DFT results

We ran r2SCAN on the 193Ir Mössbauer spectrum of MoRh2Ir (Ama2) and found that its isomer shift at Ir nuclei with respect to a metallic Ir absorber is 0.92 mm/s.
We ran r²SCAN+rVV10 on Bi4 In4 Sn1 (I4/m) and found that its reflectance at a wavelength of 450 nm is 77 %, its reflectance at a wavelength of 550 nm is 80 %, its reflectance at a wavelength of 633 nm is 80 % and its reflectance at a wavelength of 650 nm is 80 %.
When F5 Li1 Rb1 Tl1 (C2/c) is calculated with r2SCAN, the electron effective mass m* is 0.93 m₀.
We ran r2SCAN on B3 Ru2 (P6_3/mmc) and found that its principal EFG component V_zz at the Ru site is -3.32 ×10²¹ V/m², its asymmetry parameter of the electric field gradient at Ru is 0.00, its size of the Ru NMR quadrupolar coupling C_Q is 37.0 MHz and its highest zero-field quadrupole resonance frequency of the Ru nuclei is 11.1 MHz.
We ran r2SCAN on Pr3BiO6 (R-3) and found that its cell volume per atom is 17.7 Å³ per atom.
When B2 Rh2 Sr1 (Fddd) is calculated with r2SCAN, the absorptive part ε_2 of the interband dielectric function averaged from 800 to 2500 nm is 24.
We ran r2SCAN on strontium fluorosilicate (R-3) and found that its ab-plane hole mass is 18 m₀ and its hole effective mass along the c axis is 9.5 m₀.
When Co9 Ti1 V1 W1 (R3m) is calculated with r2SCAN, the net magnetization is 0.48 μB/atom.
We ran r²SCAN+rVV10 on Ce2 Sb1 (I4/mmm) and found that its cell volume per atom is 30.3 Å³ per atom. Experimentally, it has a volume of 30.65 Å³/atom (293 K, diffraction).
When Mg14 Mn1 Zn1 (Amm2) is calculated with r2SCAN, the g(E_F) is 0.37 per eV per atom.
We ran r2SCAN on CaPdSi2 (Immm) and found that its ⟨q_Bader⟩(Ca) is 1.38 e, its ⟨q_Bader⟩(Pd) is -1.14 e and its ⟨q_Bader⟩(Si) is -0.12 e.
When Ba3 In9 Pd2 (Immm) is calculated with r2SCAN, the shear elastic modulus is 26.2 GPa, the modulus of elasticity in tension is 65.2 GPa, the transverse contraction ratio is 0.25, the density is 7.13 g cm⁻³, the bulk modulus under hydrostatic loading is 41.1 GPa and the universal elastic anisotropy (A_U) is 0.28.